First-principles data

Crystal, Symmetry, System, Method, Remark, Result, expt.
In2TeP, "P4mm, #99", 1 GPa, DFT-PBEsol, -, "near-Fermi-level density of states (DOS, window half-width ≈ 0.4 eV) 0.197 states/eV per atom", -
Be12Pt, I4/mmm, -, DFT (LDA), -, "near-Fermi-level density of states (DOS, window half-width ≈ 0.4 eV) 0.132 states/eV per atom", -
WCu5, R-3c, -, DFT-r2SCAN, -, "near-Fermi-level density of states (DOS, window half-width ≈ 0.4 eV) 0.644 states/eV per atom", -
TiRu3O8, "C2/m, #12", -, r²SCAN+rVV10, -, "near-Fermi-level density of states (DOS, window half-width ≈ 0.4 eV) 0.640 states/eV per atom", -
Ni3Sb2PBr, "C2, #5", +2.25% [100] uniaxial strain, DFT-PBEsol, -, "near-Fermi-level density of states (DOS, window half-width ≈ 0.4 eV) 0.518 states/eV per atom", -
TiTaCo2Al8, Imm2, "+3% biaxial strain in the (001) plane, other dimensions held", DFT-PBEsol, -, "near-Fermi-level density of states (DOS, window half-width ≈ 0.4 eV) 0.704 states/eV per atom; spin polarization P close to the Fermi level 1.09 %; maximum local spin moment 0.266 Bohr magnetons; direction-averaged in-plane stress σip (positive for tension) 7.736 GPa", -
V2Pt3SSe9, P3m1, -, LAK, -, "near-Fermi-level density of states (DOS, window half-width ≈ 0.4 eV) 0.351 states/eV per atom; spin polarization P close to the Fermi level 64.77 %; maximum local spin moment 1.584 Bohr magnetons", -
Sb, Pm-3m, -, DFT-r2SCAN, doubtful, "near-Fermi-level density of states (DOS, window half-width ≈ 0.4 eV) 0.461 states/eV per atom", -
Mn2PdCdSb2, "Pm, #6", -, vdW-DF2, "doubtful: the cells may differ in a second way, such as a distortion that only some of them made, so their differences needn't come from the stated change", "near-Fermi-level density of states (DOS, window half-width ≈ 0.4 eV) 0.556 states/eV per atom; spin polarization P close to the Fermi level -6.43 %; maximum local spin moment 3.977 Bohr magnetons", -
PTaO4, "Cmcm, #63", in the unit cell of PVO4, r²SCAN+D3(BJ)-ATM, -, "near-Fermi-level density of states (DOS, window half-width ≈ 0.4 eV) 0.447 states/eV per atom", -
covellite CuS, "P63/mmc, #194", +2.4% [0001] uniaxial strain, r²SCAN+D3(BJ), -, "near-Fermi-level density of states (DOS, window half-width ≈ 0.4 eV) 0.283 states/eV per atom; energy relative to the unstrained structure 4.835 meV/atom; axial stress under uniaxial loading (tensile positive) 3.971 GPa", -
RuCo2NiSi8, P2/m, -, DFT-PBEsol, -, "near-Fermi-level density of states (DOS, window half-width ≈ 0.4 eV) 0.338 states/eV per atom", -
Sc3B5N8, "Imm2, #44", -, PBE+D3(BJ), doubtful, "near-Fermi-level density of states (DOS, window half-width ≈ 0.4 eV) 0.118 states/eV per atom", -
thiospinel FeCr2S4, -, -, rev-vdW-DF2, -, "near-Fermi-level density of states (DOS, window half-width ≈ 0.4 eV) 0.496 states/eV per atom; spin polarization P close to the Fermi level 87.76 %; maximum local spin moment 3.038 Bohr magnetons", "ordered moment = 3.69 μB (for Fe, 4 K, neutron powder diffraction)"
TiVO4, Pmn21, -, DFT (LDA), -, "near-Fermi-level density of states (DOS, window half-width ≈ 0.4 eV) 0.380 states/eV per atom; spin polarization P close to the Fermi level 75.90 %; maximum local spin moment 0.765 Bohr magnetons", -
MnFePtNi, "Pmm2, #25", (001) plane strained biaxially by -1%, DFT-PBE, -, "near-Fermi-level density of states (DOS, window half-width ≈ 0.4 eV) 0.958 states/eV per atom; maximum local spin moment 3.496 Bohr magnetons; energy relative to the unstrained structure 2.500 meV/atom; direction-averaged in-plane stress σip (positive for tension) -2.976 GPa", -
LiVO2, "I41/amd, #141", "+2.4% uniaxial deformation along [110], cell otherwise fixed", DFT-PBE, -, "near-Fermi-level density of states (DOS, window half-width ≈ 0.4 eV) 0.536 states/eV per atom; maximum local spin moment 1.542 Bohr magnetons; energy relative to the unstrained structure 3.164 meV/atom; axial stress under uniaxial loading (tensile positive) 4.913 GPa", -
LaAl3C3, "P63/mmc, #194", -, DFT-r2SCAN, -, "near-Fermi-level density of states (DOS, window half-width ≈ 0.4 eV) 0.117 states/eV per atom", -
La2Ni8AlGa, "P-6m2, #187", -, DFT (LDA), "doubtful: the average over energy may be far from the value at the Fermi level itself, and can even change the other way", "near-Fermi-level density of states (DOS, window half-width ≈ 0.4 eV) 0.633 states/eV per atom", -
CoNi3V8, Pm-3m, -, DFT-r2SCAN, -, "near-Fermi-level density of states (DOS, window half-width ≈ 0.4 eV) 1.099 states/eV per atom; spin polarization P close to the Fermi level 25.23 %; maximum local spin moment 0.893 Bohr magnetons", -
GePbCSn, "P3m1, #156", -, DFT-PBEsol, doubtful, "near-Fermi-level density of states (DOS, window half-width ≈ 0.4 eV) 0.344 states/eV per atom", -
NbZrO4, Pmn21, -, MS2, -, "near-Fermi-level density of states (DOS, window half-width ≈ 0.4 eV) 0.376 states/eV per atom", -
Ti3Ta2Nb3C4, "P3m1, #156", (0001) plane strained biaxially by +2.4%, DFT-PBEsol, -, "near-Fermi-level density of states (DOS, window half-width ≈ 0.4 eV) 0.745 states/eV per atom; energy relative to the unstrained structure 22.38 meV/atom; direction-averaged in-plane stress σip (positive for tension) 10.60 GPa", -
AgCu6In5, "P3m1, #156", 2 GPa, DFT-PBEsol, -, "near-Fermi-level density of states (DOS, window half-width ≈ 0.4 eV) 0.342 states/eV per atom", -
Co9S8, "Fm-3m, #225", -, DFT-PBEsol, -, "near-Fermi-level density of states (DOS, window half-width ≈ 0.4 eV) 0.440 states/eV per atom", -
Ta9Co2S6, "P-62m, #189", "+1.5% biaxial strain in (0001), no Poisson relaxation", DFT-PBE, -, "near-Fermi-level density of states (DOS, window half-width ≈ 0.4 eV) 0.515 states/eV per atom; energy relative to the unstrained structure 6.402 meV/atom; direction-averaged in-plane stress σip (positive for tension) 3.841 GPa", -
Mg7V, "I4/mmm, #139", (110) plane strained biaxially by -1.2%, LAK, -, "near-Fermi-level density of states (DOS, window half-width ≈ 0.4 eV) 0.422 states/eV per atom; maximum local spin moment 2.775 Bohr magnetons", -
RhGe, Pnma, -, DFT-r2SCAN, -, "near-Fermi-level density of states (DOS, window half-width ≈ 0.4 eV) 0.405 states/eV per atom", -
Hf2ZrNbO8, Pmm2, -, revTPSS, doubtful, "near-Fermi-level density of states (DOS, window half-width ≈ 0.4 eV) 0.253 states/eV per atom", -
Ti4S5Se3, P3m1, -, PBE+D3(BJ), -, "near-Fermi-level density of states (DOS, window half-width ≈ 0.4 eV) 0.397 states/eV per atom", -
Ta5NbC6, Pmmm, -1.5% biaxial strain in the (001) plane, DFT-PBE, -, "near-Fermi-level density of states (DOS, window half-width ≈ 0.4 eV) 0.304 states/eV per atom; energy relative to the unstrained structure 11.33 meV/atom; direction-averaged in-plane stress σip (positive for tension) -10.96 GPa", -
ZrTiN2, "Cmmm, #65", "+1% biaxial strain in (010), no Poisson relaxation", DFT (LDA), -, "near-Fermi-level density of states (DOS, window half-width ≈ 0.4 eV) 0.401 states/eV per atom", -